How well do first-principles methods describe low-temperature Li3AsO4?

Formation energy. Calculations give -2.099 eV/atom with r²SCANh, -1.946 eV/atom with GGA-PBE, -2.087 eV/atom with r2SCAN meta-GGA, -2.118 eV/atom with r²SCAN+rVV10, -1.987 eV/atom with GGA-PBEsol, -2.123 eV/atom with MACE-MPA-0+D3(BJ) (machine-learned potential), -2.011 eV/atom with PBE0 and -2.004 eV/atom with HSE06 hybrid DFT. Measurements give -1702 kJ/mol, or -2.205 eV/atom (formation enthalpy, 298 K, Barin's thermochemical tables).

Density. Calculations give 3.158 g/cm³ with GGA-PBEsol, 3.2 g/cm³ with r2SCAN meta-GGA, 3.058 g/cm³ with GGA-PBE, 3.18 g/cm³ with HSE06 hybrid DFT, 3.19 g/cm³ with PBE0, 3.24 g/cm³ with r²SCAN+rVV10 and 3.23 g/cm³ with r²SCANh. Experiment gives 3.07 g/cm³ (orthorhombic, 288 K).

Highest zone-center phonon (calculated without LO-TO splitting). Calculations give 826 cm⁻¹ with r2SCAN meta-GGA and 845 cm⁻¹ with r²SCANh. Experiment gives 870 cm⁻¹ (powder, infrared absorption).